Calculated properties

When cubic HfPt$_7$ in Fm$\bar{3}$m, #225 is calculated with PBEsol, the heat of formation is -0.52 eV atom⁻¹. When MnZn6CoN2 in I4/mmm is calculated with LDA (remark: doubtful: it includes the strain energy of another functional's geometry), the heat of formation is 0.15 eV atom⁻¹. We ran TM on monoclinic GaInNSb in Pm, #6 (remark: doubtful: it includes the strain energy of another functional's geometry) and found that its heat of formation is 0.05 eV atom⁻¹. When cubic LiNiScSi in F$\bar{4}$3m, #216 is calculated with rVV10, the heat of formation is -0.59 eV atom⁻¹. We ran PBEsol on orthorhombic CdMg$_2$Pt$_3$Zn$_2$ in Immm, #71 and found that its heat of formation is -0.56 eV atom⁻¹. When tetragonal GeTe$_4$Zn$_2$ in I$\bar{4}$2m, #121 is calculated with MACE-MPA-0+D3(BJ) (machine-learned potential), the heat of formation is -0.20 eV atom⁻¹. When triclinic Li$_2$NbO$_6$Ta in P1, #1 is calculated with r2SCAN+D3(BJ), the heat of formation is -2.82 eV atom⁻¹. We ran PBEsol on trigonal Al$_3$As$_6$Ga$_2$Sb in P3m1, #156 and found that its heat of formation is -0.21 eV atom⁻¹. When cubic AlGaTi$_2$ in Fm$\bar{3}$m, #225 is calculated with HSE06, the heat of formation is -0.31 eV atom⁻¹. When Lu2TeH4 in R-3m is calculated with PBEsol, the heat of formation is -0.82 eV atom⁻¹. When orthorhombic C$_3$Si$_2$Ti in Pmm2, #25 is calculated with r2SCAN, the heat of formation is -0.23 eV atom⁻¹. We ran PBEsol on rhombohedral Ga$_2$O$_5$Zn$_2$ in R3m, #160 and found that its heat of formation is -1.72 eV atom⁻¹. When rhombohedral BaP$_2$Ti in R$\bar{3}$m, #166 is calculated with PET-OMat-S (machine-learned potential), the heat of formation is -0.90 eV atom⁻¹. We ran PBEsol on trigonal Ge$_2$SnTa$_3$ in P3m1, #156 and found that its heat of formation is 0.40 eV atom⁻¹. We ran r2SCAN on CaTi2O5 in Pmmn and found that its heat of formation is -3.39 eV atom⁻¹. When monoclinic AgO$_5$Se$_2$ in C2/c, #15 is calculated with rVV10, the heat of formation is -0.68 eV atom⁻¹. We ran vdW-DF-cx on orthorhombic Au$_2$TaTi$_3$ in Amm2, #38 and found that its heat of formation is -0.27 eV atom⁻¹. When trigonal Ga$_4$S$_3$Te in P3m1, #156 is calculated with vdW-DF2, the heat of formation is -0.60 eV atom⁻¹. We ran PBEsol on trigonal GaHPRb in P3m1, #156 and found that its heat of formation is -0.38 eV atom⁻¹. When monoclinic Cd$_2$InKSe$_3$Te in Cm, #8 is calculated with HSE06, the heat of formation is -0.78 eV atom⁻¹. We ran r2SCAN-L on KAlF2Cl2 in P4/mmm and found that its heat of formation is -2.72 eV atom⁻¹. Experimentally, AgInTe2 (I-42d) has a formation enthalpy of -115 kJ/mol, or -0.298 eV per atom (at 298 K, by electromotive force measurements). When chalcopyrite silver indium ditelluride is calculated with PET-MAD-S 1.6 (machine-learned potential), the heat of formation is -0.38 eV atom⁻¹. When Ag2Cu4AsPS8 in Pm is calculated with MACE-MPA-0 (machine-learned potential), the heat of formation is -0.21 eV atom⁻¹. When tetragonal As$_5$In$_6$P in P$\bar{4}$m2, #115 is calculated with r2SCAN+D3(BJ)-ATM, the heat of formation is -0.37 eV atom⁻¹. When cubic AlNbO$_6$PbSr in F$\bar{4}$3m, #216 is calculated with PBEsol, the heat of formation is -2.68 eV atom⁻¹. We ran TM on hexagonal B$_4$ScTi in P6/mmm, #191 (1 + 1 superlattice) and found that its heat of formation is -1.02 eV atom⁻¹. When Hg2OS in Cm is calculated with MACE-MPA-0 (machine-learned potential), the heat of formation is -0.22 eV atom⁻¹. We ran PBEsol on trigonal Hg$_2$S$_3$SeZn$_2$ in P3m1, #156 and found that its heat of formation is -0.46 eV atom⁻¹. When Mg5TiAl2 in C222 is calculated with SOGGA, the heat of formation is 0.05 eV atom⁻¹. When tetragonal AuBaLa$_2$ in P4mm, #99 is calculated with HSE06, the heat of formation is -0.31 eV atom⁻¹. When alpha-tungsten diphosphide is calculated with SCAN (remark: doubtful: it includes the strain energy of another functional's geometry), the heat of formation is -0.33 eV atom⁻¹. We ran PBEsol on cubic spinel AgIn$_5$S$_8$ in F$\bar{4}$3m, #216 and found that its heat of formation is -0.57 eV atom⁻¹.